Calculated properties

compound & symmetry & theory & V/N [Å³ per atom] & experimental value \\
\hline
Ba3P2O2Se6 & P-3m1 & DFT (LDA) & 26.1 & - \\
Pt2B & Pnnm & PET-OMat-S (machine-learned potential) & 13.3 & - \\
chalcopyrite CuGaTe2 & I-42d & DFT (r2SCAN) & 27.3 & - \\
Al2Cu2SeSTe2 & C2 & HISS & 23.6 & - \\
strontium hexafluorotitanate & R-3m & rev-vdW-DF2 & 13.2 & - \\
Al2Ni & P-3m1 & DFT (r2SCAN) & 13.5 & - \\
BiGaTe2 & R-3m & DFT (r2SCAN) & 31.0 & - \\
Sn2PtLaSi & I4mm & PET-OMat-S (machine-learned potential) & 23.3 & - \\
chromium tetraboride & Immm & DFT (LDA) & 7.2 & volume = 7.48 Å³/atom (293 K, diffraction) \\
C54 TiGe2 & Fddd & HSE03 & 15.7 & volume = 15.97 Å³/atom (diffraction) \\
WTa5 & P4/mmm & DFT (LDA) & 16.9 & - \\
SnZn2Hf3 & P4/mmm & DFT-PBEsol & 18.6 & - \\